DFT results

1. Pb2HfZrO6 (space group P4/mmm): DFT (PBEsol) compression modulus 176 GPa
2. AuNi₂Sn (space group Cmcm, no. 63): DFT (PBEsol) formation energy -0.16 eV/atom
3. CPbSSi (space group R3m, no. 160), 2D sheet, 2 layers: PBE+D3(BJ) mean nearest-neighbor separation 2.034 angstrom, thickness between the outermost atoms 11.85 angstrom, average spacing between adjacent layers 7.886 angstrom
4. GdKOSe (space group R3m, no. 160): DFT (PBE) formation energy -2.11 eV/atom
5. TiTa2Ge2Si4 (space group C2), neutral Si vacancy (next to 2 Ge, 7 Si, 2 Ta and 3 Ti), 27-atom cell: SCAN DOS near E_F (about ±0.4 eV) 0.360 states/eV per atom
6. Na₂PS₃ (110) surface (space group C2/m, no. 12), 5.6 Å film: DFT (PBEsol) VBM depth below vacuum 4.99 eV
7. CaCdO₈S₂ (space group Amm2, no. 38): vdW-DF2 (remark: doubtful) hole conductivity effective mass (directional harmonic mean) 3.247 m₀
8. GaP (110) surface, 11.7 Å film: PBEsol+D3(BJ) calculated minimum direct band gap 1.788 eV; vs observed: bulk GaP (F-43m): smallest direct gap 2.88 eV (0 K, optical absorption)
9. CoIrNi2Si4 (space group P21/m): r2SCAN meta-GGA (remark: doubtful: it includes the strain energy of another functional's geometry) formation energy -0.53 eV/atom
10. HgLi₃ (110) surface (space group Fm3̄m, no. 225), 4.6 Å film: r2SCAN meta-GGA WF 3.08 eV
11. CdHg₂Te₅Zn₂ (space group Cm, no. 8): DFT-LDA lattice parameter a 14.61 angstrom, lattice constant b 4.414 angstrom, unit-cell parameter c 10.84 angstrom, density 6.981 g/cm^3, mean nearest-neighbor separation 2.670 angstrom, lattice parameter β (conventional cell) 119.2 deg
12. CdSnP2 (space group R3m), Bi substituting for Sn, 1 in 7: DFT (PBE) lattice parameter a 4.251 angstrom, unit-cell parameter c 20.57 angstrom, avg. dopant–NN distance (4 neighbors) 2.792 angstrom, volume change per atom 1.230 %
13. AlInS₃ (space group Cm, no. 8), 2D sheet, 2 layers: HSE06@PBE (remark: doubtful) electron affinity (EA) 5.13 eV
14. fluorite-type CoSi₂ (space group Fm3̄m, no. 225): DFT (PBEsol) lattice parameter a 5.311 angstrom, density 5.105 g/cm^3, mean nearest-neighbor separation 2.300 angstrom, minimum atomic pair distance r_min 2.300 angstrom; vs observed: a = 5.365 Å, density 4.94 g/cm³ (fluorite, pycnometry)
15. N₅Ta₃ (001) surface (space group Cmcm, no. 63), 5.2 Å film: PET-OMAD-S (machine-learned potential) surface energy σ 2.14 J/m²
16. BN (space group P-6m2), Sn substituting for B (site 1 of 2), 1 in 18: revTPSS net magnetic moment of the simulation cell (spin only) 1 Bohr magnetons, max. atomic spin moment m_s 0.321 Bohr magnetons